Calculated properties

CoCu in P3m1 by r2SCAN + SOC -> spin magnetisation 0.96 T
Ru$_2$CoZr$_3$ in P4/mmm, no. 123 by r2SCAN + SOC -> spin magnetisation 0.13 T
RhNi$_4$Hf in F-43m, no. 216 by r2SCAN + SOC -> spin magnetisation 0.29 T
GaMn$_5$Se$_8$ in F-43m, no. 216 by r2SCAN + SOC -> spin magnetisation 0.45 T
MoKF$_6$ in Immm, no. 71 by r2SCAN + SOC -> spin magnetisation 0.06 T
MnNiZnGa in F-43m by r2SCAN + SOC -> spin magnetisation 0.93 T
GaNi$_3$Fe$_2$ in P-3m1, no. 164 by r2SCAN + SOC -> spin magnetisation 1.25 T
MnCu$_3$LiS$_4$ in P-43m, no. 215 by r2SCAN + SOC -> spin magnetisation 0.22 T
Fe2NiSi in F-43m by r2SCAN + SOC -> spin magnetisation 1.41 T; vs lab value: saturation moment per atom = 1.025 μB (inverse Heusler, Hg2CuTi type, SQUID magnetometry)
GdLiCs$_2$I$_6$ in Fm-3m, no. 225 by r2SCAN + SOC -> spin magnetisation 0.19 T
SnInFe$_3$S$_2$ in R-3m, no. 166 by r2SCAN + SOC -> spin magnetisation 0.69 T
Ga$_3$Rh$_4$Mn in Pmmm, no. 47 by r2SCAN + SOC -> spin magnetisation 0.50 T
TiCuBaSe$_3$ in Cmcm, no. 63 by r2SCAN + SOC -> spin magnetisation 0.08 T
FeV$_3$ in Fm-3m, no. 225 by r2SCAN + SOC -> spin magnetisation 0.17 T
CrAsTe in P2$_1$3, no. 198 by r2SCAN + SOC -> spin magnetisation 0.54 T
NiCoTiSc in F-43m, no. 216 by r2SCAN + SOC -> spin magnetisation 0.35 T
Co$_4$MnTi$_3$ in R-3m, no. 166 by r2SCAN + SOC -> spin magnetisation 0.77 T
Mn$_2$ZnTe$_4$ in Fd-3m, no. 227 by r2SCAN + SOC -> spin magnetisation 0.50 T
Co$_5$FeGe$_3$ in P6$_3$/mcm, no. 193 by r2SCAN + SOC -> spin magnetisation 0.50 T
NiCo$_7$ in Fm-3m, no. 225 by r2SCAN + SOC -> spin magnetisation 1.85 T
W4Co2C in Fd-3m by r2SCAN + SOC -> spin magnetisation 0.24 T
ZrCo4Ni in F-43m by r2SCAN + SOC -> spin magnetisation 1.01 T
Zn$_2$Fe$_6$B in Fm-3m, no. 225 by r2SCAN + SOC -> spin magnetisation 1.62 T
Mn$_5$CuS$_8$ in F-43m, no. 216 by r2SCAN + SOC -> spin magnetisation 0.46 T